First-principles data

In the lab, NaMgH3 (Pnma) shows a formation enthalpy of -145 kJ/mol (from hydrogen's equilibrium pressures). perovskite NaMgH3 was studied in r²SCAN+rVV10, where its E_f equals -0.31 eV atom⁻¹. Within DFT-r2SCAN, PbIn2O5 (space group Cmcm) is found to have an a-axis lattice thermal conductivity at 300 K (r2SCAN, phonon BTE) of 4.51 W/(m·K), a phonon thermal conductivity along the c axis at 300 K from r2SCAN Boltzmann transport calculations of 4.11 W/(m·K), a Λ at κ_cum/κL = 0.5 (r2SCAN phonon BTE, 300 K) of 23.1 nm, an average lattice thermal conductivity κL at 300 K without isotope scattering (Boltzmann transport equation, r2SCAN) of 3.96 W/(m·K), a relative weight of four-phonon processes in the scattering of heat-conducting phonons at 300 K (r2SCAN Boltzmann transport) of 20.1 % and a r2SCAN Boltzmann-transport lattice thermal conductivity κl along the best-conducting direction at 300 K of 4.51 W/(m·K). Ca5Rh2 (space group C2/c) was studied in DFT-r2SCAN, where its magnetization M equals 0.00 μB/atom. Within DFT-r2SCAN, Mg2InSbN4 (space group Pmn21) is found to have a r2SCAN Boltzmann-transport lattice thermal conductivity κl along the best-conducting direction at 300 K of 61.09 W/(m·K). Within PBEsol, with HSE06's band energies, InAlP2 (space group P-4m2) is found to have a hole mobility weighted by the density-of-states effective mass to the power 3/2 of 99 cm²/Vs and a basal-plane hole mobility (tetragonal, trigonal or hexagonal crystal) of 220 cm²/Vs. Within r²SCANh, α-AgGaO2 (space group R-3m) is found to have a magnetization M of 0.00 μB/atom. MnNb2O6 (space group Pbcn) was studied in Boltzmann equation in the hybrid HSE06 (remark: without scattering by spins), where its ratio of κL along the most conductive direction to that along the least conductive at 300 K (Boltzmann transport, HSE06) equals 1.68, its lowest principal lattice thermal conductivity κ_lat at T = 300 K with the HSE06 hybrid functional equals 3.66 W/(m·K) and its average κL at 300 K (HSE06, BTE) equals 4.53 W/(m·K). The (103) surface of Ca3Mg5Si8O24 (space group P1) was studied in DFT-r2SCAN, where its surface energy per unit area equals 1.29 J m⁻². Within r²SCAN+rVV10, NaSrZn2GaSi (space group Fmmm) is found to have a magnetization M of 0.00 μB/atom. Sr4CdO5 (space group I4/m) was studied in DFT-r2SCAN, where its magnetization M equals 0.00 μB/atom. Within DFT-r2SCAN, Mo2BeB (space group Amm2) is found to have a minimum over directions of the phonon-limited resistivity ρ at 300 K (r2SCAN, with SOC correction if any) of 12.32 μΩ-cm. Within DFT-r2SCAN, the (11-21) surface of La3Pd2In3 (space group P-62m) is found to have a surface energy per unit area of 0.87 J m⁻². Within r²SCAN+rVV10, Sr3Ge2As4 (space group P21/c) is found to have a shear modulus μ of 33 GPa and a modulus of elasticity in tension of 82 GPa. CaSmGa4 (space group F-43m) was studied in DFT-r2SCAN, where its superconducting gap variation over the Fermi surface (r2SCAN) equals 26 %, its r2SCAN superconducting coherence length in the clean limit equals 336 nm, its London magnetic penetration depth of the defect-free crystal from r2SCAN equals 55 nm, its r2SCAN product λ⟨ω²⟩ of EPC constant and mean square phonon frequency equals 116 meV² and its r2SCAN logarithmically averaged phonon energy ħω_log equals 12.9 meV. Within DFT-r2SCAN, Hf2AlN MAX phase is found to have an E_f of -1.19 eV atom⁻¹. Within DFT-r2SCAN, Nb2Zn3Al (space group R-3m) is found to have a magnetization M of 0.00 μB/atom. Within BSE on r²SCAN, Li4BeCl6 (space group Cc) is found to have a Cl K-edge XLD of 0.13 Mb and a BSE core-exciton binding energy of the first Cl K-edge peak of -0.2 eV. Within Boltzmann equation in r²SCAN, with Mg's mass set to 50, Mg3TeSe2 (space group Cmc21) (temperature: 300, mass of: Mg, mass: 50.0) is found to have an average lattice thermal conductivity at 300 K (BTE, r2SCAN) with the atomic mass of one element changed of 8.37 W/(m·K), a largest eigenvalue of κ_lat (r2SCAN, phonon BTE, T = 300 K, one element's mass altered) of 9.17 W/(m·K), a lattice thermal conductivity along the least conductive direction at 300 K (BTE, r2SCAN, one element's atomic mass modified) of 7.73 W/(m·K), a κ_lat anisotropy ratio (max/min) at 300 K from the r2SCAN phonon BTE with mass substitution on a single element of 1.19, a r2SCAN BTE isotope-pure κph at T = 300 K, averaged over directions, with one element assigned a different mass of 8.70 W/(m·K) and a r²SCAN BTE mode-averaged phonon linewidth normalized by frequency at 300 K with mass substitution on one element of 0.89 %. YMoN2 (space group P-1) (temperature: 300, grain: 20) was studied in DFT-r2SCAN, where its r2SCAN Boltzmann-transport lattice thermal conductivity κl along the best-conducting direction at 300 K equals 17.50 W/(m·K), its average lattice thermal conductivity κL at 300 K without isotope scattering (Boltzmann transport equation, r2SCAN) equals 16.88 W/(m·K), its relative weight of four-phonon processes in the scattering of heat-conducting phonons at 300 K (r2SCAN Boltzmann transport) equals 2.6 %, its Λ at κ_cum/κL = 0.5 (r2SCAN phonon BTE, 300 K) equals 74.4 nm, its a-axis lattice thermal conductivity at 300 K (r2SCAN, phonon BTE) equals 15.89 W/(m·K) and its lattice thermal conductivity along the b axis at 300 K (BTE, r2SCAN) equals 16.90 W/(m·K). In experiments on Zn2SiO4 (R-3), the band gap is 5.4 eV (willemite). willemite (Zn2SiO4) was studied in DFT-r2SCAN, where its calculated minimum direct energy gap equals 3.49 eV. Experimentally, ZnTe (zinc blende, F-43m) has a highest zone-centre phonon of 177 cm⁻¹ (single crystal, 300 K, off-resonance Raman). wurtzite ZnTe (space group P63mc) was studied in HSEsol (remark: without LO-TO splitting), where its highest-frequency Γ mode without LO–TO splitting equals 184 cm^-1. Ti2Cu (space group I4/mmm) was studied in DFT-r2SCAN, where its atomic volume equals 15.2 Å³/atom. Within DFT-r2SCAN, a (001)-oriented surface of δ′-Ti2N (space group I41/amd) is found to have a vacuum work function of 3.59 eV. La5CoGa2 (space group Pbam) was studied in r²SCAN+rVV10, where its magnetization M equals 0.00 μB/atom. Measurements on Mn2AlB2 (Cmmm) find a volume of 9.35 Å³/atom (diffraction). Within DFT-r2SCAN, MAB phase Mn2AlB2 is found to have an atomic volume of 9.6 Å³/atom. Within r²SCAN+rVV10, the (01-15) surface of BiSc3Te2 (space group R-3m) is found to have a vacuum work function of 2.98 eV. Within r²SCAN+rVV10, a (12-38)-oriented surface of CaY3In4 (space group R-3m) is found to have a surface energy per unit area of 1.10 J m⁻². Cu4Au3Al (space group P4/mmm) was studied in r²SCAN, from the Fermi surface, where its average plasma frequency equals 7.75 eV. AgMg2InSe4 (space group Cm) was studied in DFT-r2SCAN, where its magnetization M equals 0.00 μB/atom. Zr2SiN (space group P63/mmc) was studied in anisotropic Eliashberg theory in PBEsol, where its Tc (aniso. Eliashberg) equals 3.4 K. PbAl2O5 (space group Cmcm) was studied in r²SCANh, where its atomic volume equals 11.5 Å³/atom. Within DFT-r2SCAN, Zr2Cu7 (space group C2/m) is found to have a redness minus yellowness (a* − b*) of -3.0.